MACE-MPA-0 (machine-learned potential) gives MgCd3S2Te2 in R3m a volume per atom of 30.8 Å³ per atom.
evGW0@PBEsol gives C18H10Cl2O2S2 in P-1 (at 2 GPa) a calculated energy gap of 2.78 eV. Experimentally, C18H10Cl2O2S2 (P-1) at ambient pressure has an optical gap of 2.08 eV (295 K, optical spectroscopy).
rev-vdW-DF2 predicts that Zn5Ag in Cmmm (under uniaxial strain of -0.75% in the [010] direction) has a density of states within about 0.2 eV of the Fermi energy of 0.301 states/eV per atom.
optB88-vdW gives In2Pb2S3Po2 in P-3m1 (biaxial ε∥ = +0.8%, (0001) plane) a density of states within about 0.2 eV of the Fermi energy of 0.098 states/eV per atom.
SOGGA gives Cu3AsTe4 in I-42m a density of states within about 0.2 eV of the Fermi energy of 0.362 states/eV per atom.
WC gives Pd4CuAgSn2 in P4/nmm a density of states within about 0.4 eV of the Fermi energy of 0.408 states/eV per atom.
DFT (PBEsol) gives Cs2I3BrF2 in I4mm a volume per atom of 36.5 Å³ per atom.
HSEsol gives Al2Ni4ZrSc in P-6m2 a calculated energy gap of 0.00 eV.
DFT (PBEsol) predicts that Mn2LaSiN in Cmcm has a reflectivity R(λ = 589 nm) of 52.41 %, a refractive index at 589 nm of 3.209, an extinction coefficient at 589 nm of 3.042, a refractive index at 193 nm of 1.729 and an extinction coefficient at 193 nm of 1.999.
TASK predicts that NiAs-type MgTe in P63/mmc (+3% biaxial strain in the (0001) plane) has a calculated direct band gap of 3.445 eV. Experiment gives unstrained MgTe (F-43m) a band gap of 3.6 eV.
MACE-MPA-0 (machine-learned potential) gives Zn6AgNiRh4 in I4/mmm a formation energy per atom of -0.32 eV/atom.
rVV10 predicts that SnTe in I4/mmm has a density of states within about 0.2 eV of the Fermi energy of 0.206 states/eV per atom and a mean magnitude of the group velocity on the Fermi surface of 5.655 10⁵ m/s.
r2SCAN meta-GGA gives SnGePb4 in P-3m1 (at 3 GPa) a change in cell volume of -7.007 %.
r2SCAN meta-GGA gives In3AlCd2S8 in R-3m an effective mass of electrons of 0.16 m₀.
CHGNet 0.3.0 (machine-learned potential) predicts that ideal β-cristobalite SiO2 has a volume per atom of 17.3 Å³ per atom. In the lab, SiO2 (Fd-3m) shows a volume of 15.04 Å³/atom (diffraction).
DFT (PBEsol) predicts that RuBiO3 in Pm-3m (on the lattice of CrBiO3) has a density of states within about 0.4 eV of the Fermi energy of 0.749 states/eV per atom.
GFN1-xTB (tight binding) gives Al3GaP2As2 in Amm2 (biaxial ε∥ = -0.8%, (010) plane) an E_strain of 1.153 meV atom⁻¹ and an average of the two in-plane principal stresses (tension taken as positive) of -1.071 GPa.
WC predicts that PbCsBr3 in I4/mcm (remark: doubtful: it includes the strain energy of another functional's geometry) has a formation energy per atom of -1.41 eV/atom.
r2SCAN meta-GGA gives Ta2AsP in Imm2 (Imm2 atomic arrangement with 17% mixed pairs) a density of states within about 0.4 eV of the Fermi energy of 0.179 states/eV per atom.
DFT (PBEsol) predicts that CoMoTi in Imm2 (with the lattice vectors of WMoCo) has a density of states within about 0.2 eV of the Fermi energy of 1.137 states/eV per atom, a mean magnitude of the group velocity on the Fermi surface of 2.385 10⁵ m/s, an arithmetic mean of the Voigt and Reuss shear moduli of 55.69 GPa, a Young's modulus (Voigt–Reuss–Hill average) of 152.6 GPa, a Poisson's ratio (Voigt–Reuss–Hill average) of 0.370 and an aggregate compressional wave velocity VP of 5.769 km/s.
vdW-DF-C09 gives LuNaTe2 in R-3m a c33 of 41.31 GPa, a c44 of 18.18 GPa, a Poisson's ratio (Voigt–Reuss–Hill average) of 0.235, an aggregate compressional wave velocity VP of 3.040 km/s, a polycrystalline transverse sound velocity of 1.790 km/s and a Debye characteristic temperature from elastic data of 190.8 K.
DFT (PBEsol) gives Ni2Cu2RhNb in Imm2 (remark: without LO-TO splitting) a highest optical phonon frequency at Γ of 419 cm^-1.
HSE06 hybrid DFT gives InScGe2O7 in C2 (C2 order with 33% unlike pairs) (remark: doubtful: this method may have relaxed the cell to another structure than the given one) a volume per atom of 12.7 Å³ per atom.
r2SCAN meta-GGA predicts that InYN2 in C2/m has an effective mass of electrons of 0.19 m₀.
r2SCAN meta-GGA predicts that Cr2U in Imma has a calculated energy gap of 0.00 eV.
rev-vdW-DF2 predicts that ReMoTaSe6 in Cm (+0.75% [001]/[010] shear strain) has an E_strain of 0.143 meV atom⁻¹ and a shear stress τ of 0.302 GPa.
TASK gives Ga2STe2 in Imm2 (+0.75% biaxial strain in the (100) plane) a mh* (harmonic average over directions) of 0.541 m₀.
PET-OMat-S (machine-learned potential) gives FePdCo6 in Pmm2 a lowest q = 0 optical phonon frequency ν_opt (minus sign if imaginary) of 94.51 cm^-1.
r2SCAN meta-GGA gives IrYGe2 in Cmcm (at 6 GPa) a volume per atom of 18.5 Å³ per atom.
SevenNet-0 (machine-learned potential) predicts that Al3Mn2Os in P4/mmm has a lowest q = 0 optical phonon frequency ν_opt (minus sign if imaginary) of -101.1 cm^-1.
SevenNet-l3i5+D3(BJ) (machine-learned potential) predicts that AlGa2InSb4 in Ama2 has a bulk modulus B0 of 42 GPa.
AM05 gives CoMn7 in R-3m a calculated energy gap of 0.00 eV.